First-principles data

Compound & Space group & Method & Bulk modulus [GPa] & lab value \\
\hline
orthorhombic thallium oxide Tl2O3 & Pbcn, #60 & DFT-r2SCAN & 142 & Tl2O3 (Ia-3): bulk modulus 147 GPa (powder, equation of state) \\
orthorhombic perovskite ScLaO3 & - & DFT-r2SCAN & 167 & - \\
BiB3O6 & Pca21 & DFT-r2SCAN & 148 & BiB3O6 (C2): bulk modulus 38 GPa (high-pressure powder XRD) \\
tetragonal AlNaSiO4 & I-4, #82 & DFT-r2SCAN & 62 & AlNaSiO4 (calcium ferrite type, Pnma): bulk modulus 185 GPa (third-order Birch-Murnaghan fit, K0 and K0' both refined, X-ray diffraction) \\
orthorhombic lead oxide PbO & Ibam, #72 & r2SCAN+rVV10 & 28 & PbO (phase not stated): bulk modulus 23.1 GPa \\
hexagonal lutetium ruthenium boride LuRu3B2 & P6/mmm, #191 & DFT-PBEsol & 248 & - \\
CsCl3 & Pnma & r2SCAN+rVV10 & 14 & - \\
orthorhombic SrCsPSeS3 & Pnma, #62 & r2SCAN+rVV10 & 20 & - \\